When Tl2PdHgCl6 (C2/m) is calculated with DFT (LDA), the calculated band gap Eg is 1.30 eV.
When AlAs3Ga2InSb (Amm2, No. 38) (+4.5% biaxial strain in (001), no Poisson relaxation) is calculated with hybrid DFT (HSE06), the energy relative to the unstrained structure is 43.16 meV/atom and the mean biaxial stress (tension positive) is 5.292 GPa.
We ran DFT (PBEsol) on CsScSe2 (R-3m, No. 166) and found that its ΔEf is -1.60 eV atom⁻¹.
As measured, SiO2 (C2221) has a volume of 15.08 Å³/atom (diffraction). We ran PET-OMAD-S+D3(BJ) (machine-learned potential) on orthorhombic tridymite (silica) (C2221, No. 20) and found that its volume is 14.4 Å³ per atom.
When Cl2CsIn (R-3m, No. 166) is calculated with DFT (PBEsol), the volume is 35.7 Å³ per atom.
We ran DFT (LDA) on YSc2Al6 (P6/mmm) and found that its ΔEf is -0.49 eV atom⁻¹.
We ran DFT (PBEsol) on CInTi3 (Cmmm, No. 65) and found that its density of states within about 0.2 eV of the Fermi energy is 0.571 states/eV per atom.
Experiment gives LiNbO3 (R-3) a volume of 11.26 Å³/atom (diffraction). When ilmenite lithium niobate is calculated with optB88-vdW, the volume is 11.4 Å³ per atom.
We ran PET-OMat-S+D3(BJ) (machine-learned potential) on stibnite (antimony trisulfide) (biaxial ε∥ = +1.5%, (001) plane) (remark: without LO-TO splitting) and found that its highest Γ-point phonon frequency is 322 cm-1.
We ran DFT (LDA) on Al2BaMoO9Sr2 (P-3m1, No. 164) (remark: doubtful: it includes the strain energy of another functional's geometry) and found that its ΔEf is -3.16 eV atom⁻¹.
We ran hybrid DFT (HSE06) on Nb2Os3Rh6Ta (C2/m, No. 12) and found that its density of states within about 0.4 eV of the Fermi energy is 0.493 states/eV per atom and its mixing enthalpy with respect to P4/mmm TaOsRh2 and P4/mmm NbOsRh2 is 0.007 meV/atom.
We ran DFT (PBEsol) on CuLa2LiO2S2 (P-4m2, No. 115) and found that its elastic stiffness c13 is 54.90 GPa, its elastic stiffness c33 is 104.1 GPa, its elastic stiffness c44 is 41.73 GPa, its polycrystalline Poisson's ratio ν (Hill average) is 0.265, its polycrystalline longitudinal sound velocity is 5.070 km s⁻¹ and its S-wave velocity of the polycrystalline material is 2.868 km s⁻¹.
When STeTi (Cm, No. 8) is calculated with r2SCAN+D3(BJ) (remark: doubtful: the cell and its end members may not have kept one structure), the mixing enthalpy with respect to R3m TiTe2 and R3m TiS2 is -12.69 meV/atom.
When AgF4Sc (P4/mmm, No. 123) is calculated with DFT (PBEsol), the volume is 12.5 Å³ per atom.
When AlAsInP (Pmm2, No. 25) is calculated with DFT (PBEsol), the volume is 24.0 Å³ per atom.
When AgCd2InS4 (I-42m, No. 121) is calculated with DFT (PBEsol), the elastic stiffness c13 is 55.69 GPa, the elastic stiffness c33 is 74.32 GPa, the elastic stiffness c44 is 24.71 GPa, the polycrystalline Poisson's ratio ν (Hill average) is 0.375, the polycrystalline longitudinal sound velocity is 4.147 km s⁻¹ and the S-wave velocity of the polycrystalline material is 1.853 km s⁻¹.
When ordered CdSe0.25Te0.75 (Pmm2, No. 25) is calculated with DD-RSH-CAM+SOC, the calculated band gap Eg is 1.40 eV.
We ran DFT (r2SCAN) on AlCl6Cs2Li (Fm-3m, No. 225) (at 1 GPa) and found that its unit cell dimension a is 9.976 Å, its volumetric mass density is 3.428 g/cm3, its mean distance to the closest neighbouring atom is 2.613 Å, its shortest bond length from Li to its first coordination sphere is 2.642 Å, its longest Li bond length in the first coordination shell is 2.642 Å and its ΔV/V0 is -3.541 %.
We ran DFT (PBEsol) on defect chalcopyrite magnesium gallium selenide and found that its directionally averaged long-wavelength refractive index is 2.618.
When LaMgNiSi2 (I-4m2, No. 119) is calculated with MACE-MPA-0 (machine-learned potential), the lowest Γ-point phonon frequency excluding acoustic modes (imaginary reported as negative) is 105.8 cm-1.
We ran DFT (LDA) on Br6PbRbSb (P312, No. 149) (remark: doubtful: it relaxed to a cell whose proportions differ from the given one's by over 8%) and found that its direction-averaged hole mass mh (harmonic mean) is 1.776 mₑ.
We ran MACE-MPA-0 (machine-learned potential) on In3Al3P2Sb4 (P3m1) and found that its GH is 23.35 GPa, its aggregate Young's modulus Y (VRH) is 61.13 GPa, its elastic stiffness c11 is 83.80 GPa, its elastic stiffness c12 is 41.43 GPa, its elastic stiffness c13 is 31.65 GPa and its elastic stiffness c33 is 103.1 GPa.
When CdZn3S4 (Amm2) is calculated with DFT (PBEsol), the volume is 21.6 Å³ per atom.
We ran DFT (r2SCAN) on BaSc2SrTe6 (Cm, No. 8) and found that its GH is 12.32 GPa, its aggregate Young's modulus Y (VRH) is 32.01 GPa, its largest normal-mode wavenumber at the simulation cell's Brillouin-zone center is 216.0 cm-1, its mixing enthalpy with respect to C2/m BaScTe3 and C2/m SrScTe3 is 1.673 meV/atom, its polycrystalline Poisson's ratio ν (Hill average) is 0.300 and its polycrystalline longitudinal sound velocity is 3.014 km s⁻¹.